Calculated properties

HSEsol gives tetragonal Ba2HgZnO4 [P4/mmm] (-1% biaxial strain in the (001) plane) a calculated band gap of 0.5 eV.

DFT (PBEsol) gives Ga2AlN3 [P63mc] (-3% biaxial strain in the (10-10) plane, other dimensions held) a calculated band gap of 2.8 eV. When Ga2AlN3 (alloy, P63mc) is measured, the band gap is 4.09 eV (film, photoluminescence peak).

DFT (PBE) gives a nanosheet of ScBiSe2Te a calculated band gap of 0.8 eV.

HSE06@PBE predicts that trigonal HfZrSnS6 [P3m1] (+2.25% biaxial strain in the (0001) plane) has a calculated band gap of 1.8 eV.